Calculated properties

formula  symmetry  system  functional  remark  result  experiment
Heusler GaFeCo2  -  -  BEEF-vdW  -  spin moment per Co atom 1.25 μ_B; spin moment per Fe atom 2.83 μ_B  -
MnP-type cobalt monophosphide  -  -  revPBE  -  spin moment per Co atom 0.00 μ_B  -
Co2SiO4  Pnma  -  r²SCAN+D3  D3 may have made this false  spin moment per Co atom 2.57 μ_B  ordered moment = 3.3 μB (orthorhombic, for Co, 4.2 K)
Co2TiGa  Fm-3m  -  r²SCAN+rVV10  -  spin moment per Co atom 1.15 μ_B  -
Heusler SnTiCo2  -  -  r2SCAN  -  spin moment per Co atom 1.26 μ_B  ordered moment = 1.03 μB (for Co, Moment per Co)
CoNb2O6  Pbcn  -  RPBE  -  spin moment per Co atom 2.49 μ_B  -
hexagonal Co3YB2  P6/mmm  -  HSE06+D3  -  spin moment per Co atom 1.12 μ_B  -
L12 Pt3Co  -  -  optB86b-vdW  -  spin moment per Co atom 1.98 μ_B; spin moment per Pt atom 0.32 μ_B  ordered moment = 1.64 μB (Cu3Au type, for Co, atomically ordered), ordered moment = 0.26 μB (for Pt, polarized neutron diffraction)
tetragonal CoLaGe3  I4mm  -  r²SCAN0  -  spin moment per Co atom 1.03 μ_B  -
Co2MnSn  Fm-3m  -  MS2  -  spin moment per Co atom 1.00 μ_B; spin moment per Mn atom 3.16 μ_B  ordered moment = 0.75 μB (L2_1, for Co), ordered moment = 3.6 μB (L2_1, for Mn)
tetragonal cobalt antimonate  P42/mnm  -  r²SCAN+U  -  spin moment per Co atom 2.61 μ_B  ordered moment = 3.3 μB (for Co, give or take 0.2, extrapolated to 0 K, by neutron diffraction)
double perovskite WCoBa2O6  -  -  revPBE  -  spin moment per Co atom 2.53 μ_B  ordered moment = 2 μB (cubic double perovskite, rock-salt ordered, powder, for Co, 2 K, neutron diffraction)
rock-salt CoO  Fm-3m  -  HSE06  -  spin moment per Co atom 2.61 μ_B  ordered moment = 3.8 μB (NaCl type, for Co, extrapolated to 0 K)
hcp cobalt  -  -  PBE0  -  spin moment per Co atom 2.28 μ_B  ordered moment = 1.71 μB (powder, for Co)
monoclinic Co2Na7O6  C2/c  -  r2SCAN  -  spin moment per Co atom 2.50 μ_B  -
cubic cobalt disulfide  Pa-3  -  PBEsol  -  spin moment per Co atom 0.76 μ_B  ordered moment = 0.85 μB (for Co, neutron diffraction)
CdI2-type cobalt(II) iodide  -  -  r²SCAN0  -  spin moment per Co atom 2.71 μ_B  -
spinel cobalt chromite  Fd-3m  -  HSEsol  -  spin moment per Co atom 2.47 μ_B; spin moment per Cr atom 2.44 μ_B  -
Co2FeSi  Fm-3m  -  HSEsol  -  spin moment per Co atom 1.57 μ_B; spin moment per Fe atom 3.28 μ_B  ordered moment = 1.2 μB (L2_1 full Heusler, for Co, 300 K, XMCD at L2), ordered moment = 2.6 μB (L2_1 full Heusler, for Fe, 300 K, XMCD at L2)
CoF2  P42/mnm  -  vdW-DF2  -  spin moment per Co atom 2.54 μ_B  ordered moment = 2.57 μB (rutile, powder, for Co, neutron diffraction)
C15 TaCo2  Fd-3m  -  vdW-DF2  -  spin moment per Co atom 0.30 μ_B  -
stannite-type copper cobalt tin sulfide  -  -  r²SCAN+rVV10  -  spin moment per Co atom 2.22 μ_B  -
CdI2-type cobalt(II) bromide  -  structure optimized with r2SCAN+rVV10+U  r²SCAN with its own U and V  -  spin moment per Co atom 2.75 μ_B  ordered moment = 2.8 μB (for Co, neutron diffraction)
shandite-type Sn2Co3S2  -  -  vdW-DF3-opt2  -  spin moment per Co atom 0.35 μ_B  ordered moment = 0.33 μB (rhombohedral shandite, single crystal, for Co, 10 K, SQUID hysteresis loop)